Simulation summary

Ca2ScSbO6 (space group R3) was studied in r2SCAN, where its electronic permittivity by r2SCAN equals 3.84.
Within r2SCAN, orthorhombic lanthanum rhodate is found to have an electronic permittivity by r2SCAN of 9.74.
scandium sesquichloride (Sc2Cl3) (space group C2/m) was studied in r2SCAN, where its electronic permittivity by r2SCAN equals 7.07.
CsH2P3O9 (space group P1) was studied in r2SCAN, where its electronic permittivity by r2SCAN equals 2.05.
Zn2(BO3)(OH) (space group P21) was studied in r2SCAN, where its electronic permittivity by r2SCAN equals 2.72.
Within r2SCAN, aluminum metaphosphate (AlP3O9) (space group C2/c) is found to have an electronic permittivity by r2SCAN of 2.50.
Within r2SCAN, LiMgP (space group P-43m) is found to have an electronic permittivity by r2SCAN of 6.07.
Within r2SCAN, LiCaH3 (space group R-3c) is found to have an electronic permittivity by r2SCAN of 4.46.
Cs3LiS2 (space group P21/m) was studied in r2SCAN, where its electronic permittivity by r2SCAN equals 3.57.
Ca6Sn5Si7O30 (space group P-1) was studied in r2SCAN, where its electronic permittivity by r2SCAN equals 3.19.
Within r2SCAN, K3CuC4 (space group Ibam) is found to have an electronic permittivity by r2SCAN of 2.83.
Within r2SCAN, CuBS2 (space group I-42d) is found to have an electronic permittivity by r2SCAN of 7.79.
CsNaTe (space group P4/nmm) was studied in r2SCAN, where its electronic permittivity by r2SCAN equals 3.97.
Within r2SCAN, rock salt strontium selenide (space group Fm-3m) is found to have an electronic permittivity by r2SCAN of 4.69. Experimentally, it has an electronic permittivity of 4.9 (rock-salt).
Ba2GeS4 (space group Pnma) was studied in r2SCAN, where its electronic permittivity by r2SCAN equals 4.82.
Na5LiSb2 (space group P-4m2) was studied in r2SCAN, where its electronic permittivity by r2SCAN equals 7.92.
Bi2CdS4 (space group C2/m) was studied in r2SCAN, where its electronic permittivity by r2SCAN equals 10.25.
Within r2SCAN, chalcopyrite LGSe is found to have an electronic permittivity by r2SCAN of 5.42.
Within r2SCAN, lithium gallium oxide (LiGaO2) (space group P41212) is found to have an electronic permittivity by r2SCAN of 3.03. As measured, LiGaO2 (Pna21) has an electronic permittivity of 3.03 (along a, by spectroscopic ellipsometry).
Tl3TaS4 (space group I-43m) was studied in r2SCAN, where its electronic permittivity by r2SCAN equals 6.53.
Within r2SCAN, K3AsS4 (space group I-43m) is found to have an electronic permittivity by r2SCAN of 3.58.
double perovskite Cs2BiCuCl6 (space group Fm-3m) was studied in r2SCAN, where its electronic permittivity by r2SCAN equals 4.84.
Within r2SCAN, Lu3YAl4O12 (space group Pm) is found to have an electronic permittivity by r2SCAN of 3.83.
Within r2SCAN, NaBiBe4N4 (space group I422) is found to have an electronic permittivity by r2SCAN of 9.51.